Computed values

## LaH$_{6}$P$_{3}$O$_{12}$ (space group P3, No. 143), silicon at the phosphorus position ($\mathrm{Si_{P}}$), 1-in-9 replacement
HSE06 results
unit cell dimension a: 6.835 Å
unit-cell edge length c: 6.129 Å
doped-site bond distance d$_{avg}$, averaged over the 4 nearest neighbours: 1.613 Å
relative change in mean atomic volume: 0.921 %

## MnCrO$_{2}$F$_{2}$ (space group Cmmm, No. 65)
r²SCAN+rVV10 results
unit cell dimension a: 6.124 Å
cell parameter along the b axis: 6.708 Å
unit-cell edge length c: 3.057 Å
density ρ: 4.680 g/cm³
average distance from each atom to its closest neighbor: 1.905 Å
avg. distance from Cr to its 4 NNs: 1.959 Å

## Hf$_{5}$C$_{3}$Sn$_{2}$ (space group C2/m, No. 12)
r2SCAN results
unit cell dimension a: 5.765 Å
cell parameter along the b axis: 3.330 Å
unit-cell edge length c: 17.14 Å

## InN (space group F-43m), Te substituting for In, 1 in 16
r2SCAN results
unit cell dimension a: 5.027 Å
doped-site bond distance d$_{avg}$, averaged over the 4 nearest neighbours: 2.213 Å
relative change in mean atomic volume: 1.638 %

## Ag$_{3}$Pd$_{12}$Ge (space group P4/mmm, No. 123)
r2SCAN results
unit cell dimension a: 4.002 Å
unit-cell edge length c: 15.26 Å

## pyrite-type GeN$_{2}$, rhodium at the germanium position ($\mathrm{Rh_{Ge}}$), 1-in-16 replacement
r2SCAN results
unit cell dimension a: 4.689 Å
doped-site bond distance d$_{avg}$, averaged over the 6 nearest neighbours: 2.044 Å
relative change in mean atomic volume: 0.706 %

## VNi5 (space group Cmmm)
r2SCAN results
unit cell dimension a: 3.498 Å
cell parameter along the b axis: 10.40 Å
unit-cell edge length c: 3.530 Å

## MgBaO$_{2}$ (space group P4/nmm, No. 129), sulfur at the oxygen position ($\mathrm{S_{O}}$) (6-fold site), 1-in-16 replacement
r2SCAN results
unit cell dimension a: 3.970 Å
unit-cell edge length c: 7.978 Å
⟨d$_{NN}$⟩ at the dopant site: 2.395 Å
relative change in mean atomic volume: 4.104 %

## ZnSiO$_{3}$ (space group Ibam, No. 72), tellurium at the zinc position ($\mathrm{Te_{Zn}}$), 1-in-8 replacement
HSE06 results
unit cell dimension a: 9.771 Å
cell parameter along the b axis: 10.24 Å
unit-cell edge length c: 5.518 Å
doped-site bond distance d$_{avg}$, averaged over the 4 nearest neighbours: 2.226 Å
relative change in mean atomic volume: -1.474 %

## ZrHf$_{3}$S$_{3}$Se$_{5}$ (space group P1, No. 1), bromine at the selenium position ($\mathrm{Br_{Se}}$) (site 1 of 5), 1-in-10 replacement
rev-vdW-DF2 results
unit cell dimension a: 3.689 Å
cell parameter along the b axis: 6.384 Å
unit-cell edge length c: 12.70 Å
doped-site bond distance d$_{avg}$, averaged over the 3 nearest neighbours: 2.784 Å
relative change in mean atomic volume: -0.230 %

## InAu$_{2}$Pd (space group P4/mmm, No. 123), mercury at the gold position ($\mathrm{Hg_{Au}}$), 1-in-16 replacement
r2SCAN results
unit cell dimension a: 4.105 Å
unit-cell edge length c: 4.176 Å
doped-site bond distance d$_{avg}$, averaged over the 12 nearest neighbours: 2.943 Å
relative change in mean atomic volume: 0.753 %

## Al$_{2}$In$_{2}$P$_{3}$As (space group R3m, No. 160), silicon at the arsenic position ($\mathrm{Si_{As}}$) (next to 3 Al and 1 In), 1-in-6 replacement
r2SCAN results
unit cell dimension a: 4.047 Å
unit-cell edge length c: 79.99 Å
doped-site bond distance d$_{avg}$, averaged over the 4 nearest neighbours: 2.471 Å
relative change in mean atomic volume: -0.017 %

## Sc3GaAl4N8 (space group Cm)
HSE06 results
unit cell dimension a: 21.07 Å
cell parameter along the b axis: 3.266 Å
unit-cell edge length c: 5.724 Å

## wurtzite-stannite HgCu$_{2}$SiS$_{4}$, ruthenium at the copper position ($\mathrm{Ru_{Cu}}$), 1-in-8 replacement
r2SCAN results
unit cell dimension a: 7.625 Å
cell parameter along the b axis: 6.477 Å
unit-cell edge length c: 6.290 Å
doped-site bond distance d$_{avg}$, averaged over the 4 nearest neighbours: 2.385 Å
relative change in mean atomic volume: 1.058 %

## Ni$_{3}$RuTi$_{4}$ (space group P4/mmm, No. 123), cobalt at the ruthenium position ($\mathrm{Co_{Ru}}$), 1-in-4 replacement
r2SCAN results
unit cell dimension a: 4.258 Å
unit-cell edge length c: 5.971 Å
doped-site bond distance d$_{avg}$, averaged over the 8 nearest neighbours: 2.548 Å
relative change in mean atomic volume: -0.777 %

## tetragonal U$_{3}$Si
r2SCAN results
unit cell dimension a: 5.956 Å
unit-cell edge length c: 8.535 Å
expt.: a = 6.03, c = 8.7 Å (SiU3 type)

## Sr$_{3}$SiO$_{5}$ (space group I4/mcm, No. 140), lead at the strontium position ($\mathrm{Pb_{Sr}}$) (10-fold site), 1-in-12 replacement
r2SCAN results
unit cell dimension a: 6.894 Å
unit-cell edge length c: 10.78 Å
doped-site bond distance d$_{avg}$, averaged over the 10 nearest neighbours: 2.858 Å
relative change in mean atomic volume: 0.424 %

## Zn$_{5}$S$_{4}$Se (space group I$\bar{4}$m2, No. 119)
r2SCAN results
unit cell dimension a: 3.851 Å
unit-cell edge length c: 27.19 Å
density ρ: 4.399 g/cm³
average distance from each atom to its closest neighbor: 2.349 Å
minimum distance between any two atoms: 2.340 Å

## Ga$_{2}$TiHf (space group P4/mmm, No. 123), tungsten at the hafnium position ($\mathrm{W_{Hf}}$), 1-in-8 replacement
r2SCAN results
unit cell dimension a: 4.061 Å
unit-cell edge length c: 4.020 Å
doped-site bond distance d$_{avg}$, averaged over the 12 nearest neighbours: 2.800 Å
relative change in mean atomic volume: -1.323 %

## Zn$_{3}$Cd$_{3}$Se$_{2}$Te$_{4}$ (space group P3m1, No. 156), mercury at the cadmium position ($\mathrm{Hg_{Cd}}$) (site 1 of 3), 1-in-12 replacement
r2SCAN results
unit cell dimension a: 4.364 Å
unit-cell edge length c: 21.69 Å
doped-site bond distance d$_{avg}$, averaged over the 4 nearest neighbours: 2.759 Å
relative change in mean atomic volume: 0.065 %

## Pd
r2SCAN results
unit cell dimension a: 3.914 Å
density ρ: 11.79 g/cm³
average distance from each atom to its closest neighbor: 2.767 Å
minimum distance between any two atoms: 2.767 Å
expt.: a = 3.89 Å (cubic), density = 12.02 g/cm³ (wrought metal)

## LaSF (space group P4/nmm, No. 129)
PBEsol results
unit cell dimension a: 4.001 Å
unit-cell edge length c: 6.899 Å
density ρ: 5.711 g/cm³
average distance from each atom to its closest neighbor: 2.668 Å
avg. distance from La to its 4 NNs: 2.555 Å
expt.: a = 4.042, c = 6.96 Å (powder X-ray diffraction), density = 5.54 g/cm³ (tetragonal PbFCl type, 298 K, directly measured, not X-ray)

## Co$_{12}$Zr$_{2}$Si$_{7}$ (space group P$\bar{6}$, No. 174)
r2SCAN results
unit cell dimension a: 8.968 Å
unit-cell edge length c: 7.113 Å

## Al$_{4}$Mg$_{8}$Ba (space group I4/mmm, No. 139), calcium at the magnesium position ($\mathrm{Ca_{Mg}}$) (10-fold site), 1-in-32 replacement
r2SCAN results
unit cell dimension a: 10.11 Å
unit-cell edge length c: 5.793 Å
doped-site bond distance d$_{avg}$, averaged over the 10 nearest neighbours: 3.183 Å
relative change in mean atomic volume: 1.484 %

## AgKRbAs (space group P2$_{1}$/m, No. 11)
HSE06 results
unit cell dimension a: 6.427 Å
cell parameter along the b axis: 6.177 Å
unit-cell edge length c: 6.680 Å
density ρ: 3.973 g/cm³
average distance from each atom to its closest neighbor: 3.015 Å
avg. distance from As to its 2 NNs: 2.546 Å

## CrNaRb$_{2}$Cl$_{6}$ (space group Fm$\bar{3}$m, No. 225), vanadium at the chromium position, 1-in-4 replacement
PBEsol results
unit cell dimension a: 10.06 Å
doped-site bond distance d$_{avg}$, averaged over the 6 nearest neighbours: 2.356 Å
relative change in mean atomic volume: 0.313 %

## ZrHf$_{2}$S$_{4}$Te$_{2}$ (space group P$\bar{3}$m1, No. 164)
r²SCAN+D3(BJ) results
unit cell dimension a: 3.743 Å
unit-cell edge length c: 18.60 Å

## Ca2AgZn3Sn4 (space group C222), Ge substituting for Sn (site 3 of 3), 1 in 12
PBEsol results
unit cell dimension a: 6.295 Å
cell parameter along the b axis: 6.334 Å
unit-cell edge length c: 11.39 Å
doped-site bond distance d$_{avg}$, averaged over the 5 nearest neighbours: 2.547 Å
relative change in mean atomic volume: -1.350 %

## Sn$_{3}$Mg$_{4}$Ca (space group P4/mmm, No. 123), cadmium at the magnesium position ($\mathrm{Cd_{Mg}}$), x_Cd = 6.25%
r2SCAN results
unit cell dimension a: 4.725 Å
unit-cell edge length c: 9.519 Å
doped-site bond distance d$_{avg}$, averaged over the 4 nearest neighbours: 2.941 Å
relative change in mean atomic volume: 0.057 %

## HfSi$_{2}$O$_{6}$ (space group C2/c, No. 15)
HSE06 results
unit cell dimension a: 9.879 Å
cell parameter along the b axis: 9.148 Å
unit-cell edge length c: 5.383 Å
conventional unit cell angle β: 109.2 deg

## Zn$_{6}$Mg$_{2}$S$_{7}$Se (space group Pm, No. 6), arsenic at the sulfur position ($\mathrm{As_{S}}$) (site 1 of 7), 1-in-14 replacement
r2SCAN results
unit cell dimension a: 6.671 Å
cell parameter along the b axis: 3.895 Å
unit-cell edge length c: 12.87 Å
doped-site bond distance d$_{avg}$, averaged over the 4 nearest neighbours: 2.458 Å
relative change in mean atomic volume: 0.883 %

## L11 CuPt, gallium at the copper position ($\mathrm{Ga_{Cu}}$), 1-in-16 replacement
r2SCAN results
unit cell dimension a: 2.734 Å
unit-cell edge length c: 12.69 Å
doped-site bond distance d$_{avg}$, averaged over the 12 nearest neighbours: 2.710 Å
relative change in mean atomic volume: 0.534 %